First-principles data

[r2SCAN] monoclinic lead tin telluride (Pb5SnTe6) (space group C2/m), biaxial ε∥ = +0.75%, (100) plane: minimum optical phonon frequency ω_min at the Γ point (imaginary modes negative) = -28.78 cm-1
[r2SCAN] CaBiO2Cl (space group Cmcm), on the lattice of PbBiO2Cl: average nearest-neighbor distance = 2.467 Å, average Ca-site bond length (4 nearest neighbors) = 2.330 Å
[LDA] tetragonal potassium gold carbide (KAuC2) (space group P4/mmm): formation energy per atom = 0.37 eV atom⁻¹
[PBEsol] rhombohedral Hf2CCd (space group R3m) (remark: without LO-TO splitting): highest Γ-point phonon frequency = 613 cm-1
[PET-OMAD-S (machine-learned potential)] RhAgCu2 (space group Pmm2): formation energy per atom = 0.18 eV atom⁻¹
[rMS-RPBEl] cubic ordered Sc0.75Al0.25N (space group Pm-3m), +4.5% equibiaxial strain in (001), other strain components zero: E(ε) − E(0) = 57.82 meV/atom, mean biaxial stress (tension positive) = 16.87 GPa
[PET-OMat-S+D3(BJ) (machine-learned potential)] stibnite (Sb2S3): V/N = 23.4 Å³/atom [observed: volume 24.36 Å³/atom (diffraction)]
[PBEsol] trigonal V2PdAsS4 (space group P-3m1) (remark: without LO-TO splitting): highest Γ-point phonon frequency = 521 cm-1